Computed values

formula  symmetry  case  experiment  method  remark  result
cubic perovskite CsPbBr<sub>3</sub>  -  -  a = 5.87 Å (diffraction); CsPbBr3 (orthorhombic, Pnma): density = 4.87 g/cm³ (300 K)  GGA-PBEsol  -  lattice parameter along the a axis 5.868 Å; calculated density 4.766 g/cc; average nearest-neighbor distance ⟨d<sub>NN</sub>⟩ 3.177 Å; average bond length from Br to its 2 closest atoms 2.934 Å
awaruite (Ni<sub>3</sub>Fe)  -  (111) surface plane, 6.1 Å film  -  DFT-LDA  doubtful  spin polarization near the Fermi level -60.37 %
perovskite GdScO<sub>3</sub>  -  (001) surface plane, 8.2 Å film  -  GGA-PBEsol  -  ionization potential (IP) 5.8 eV
C  R-3m  sheet, 2 layers  -  rev-vdW-DF2  -  average nearest-neighbor distance ⟨d<sub>NN</sub>⟩ 1.423 Å; vertical distance between the top and bottom atoms 3.488 Å
Ni3Al4  C2/m  (001) surface, 13.6 Å film  -  PET-OMAD-S (machine-learned potential)  -  γ<sub>surf</sub> 1.6 J m⁻²
K2AuAs  Cmcm  -  -  GGA-PBEsol  -  atomic volume 29 A^3/atom
AuBe5-type ZrNi<sub>5</sub>  -  -  a = 6.72 Å  GGA-PBEsol  -  lattice parameter along the a axis 6.606 Å
MgBrI  -  Te on the I site in a sheet, 1 in 12  -  revPBE+D3(BJ)  -  substitution energy E<sub>sub</sub> 2.8 eV
In<sub>3</sub>Ga<sub>2</sub>P<sub>3</sub>As<sub>2</sub>  R3m, No. 160  (11-20) surface plane, 8.2 Å film  -  r2SCAN meta-GGA  -  conduction band minimum below the vacuum level 3.9 eV
BaSrCl<sub>4</sub>  P4/mmm, No. 123  (101) surface plane, 12.3 Å film  -  r2SCAN meta-GGA  -  theoretical electronic band gap 5.8 eV
SnSi4C3Ge2  Cm  neutral Si vacancy (site 2 of 4), 30-atom cell, from the pure elements  -  GGA-PBE  -  ΔE<sub>f</sub> -0.4 eV
La2Si3N4O3  P-421m  (100) surface, 11.7 Å film  -  r2SCAN meta-GGA  doubtful: it includes the strain energy of another functional's geometry  γ<sub>surf</sub> 2.4 J m⁻²
zinc-blende InP  -  -  electronic permittivity = 9.61, refractive index = 3.1  GGA-PBEsol  doubtful  ε<sub>∞</sub> (isotropic average) 12.82; mean long-wavelength refractive index 3.581
Sc2AlN3  Cmc21  (100) surface, 16.0 Å film  -  DFT-LDA  doubtful: it includes the strain energy of another functional's geometry  γ<sub>surf</sub> 1.8 J m⁻²
CoPt<sub>3</sub>Pd<sub>8</sub>Ni<sub>4</sub>  R3m, No. 160  -  -  GGA-PBEsol  -  atomic volume 14 A^3/atom
WS<sub>2</sub>  -  neutral W monovacancy in a sheet, 36-atom cell, S-rich  -  GGA-PBE  doubtful: it includes the strain energy of another functional's geometry  ΔE<sub>f</sub> 4.1 eV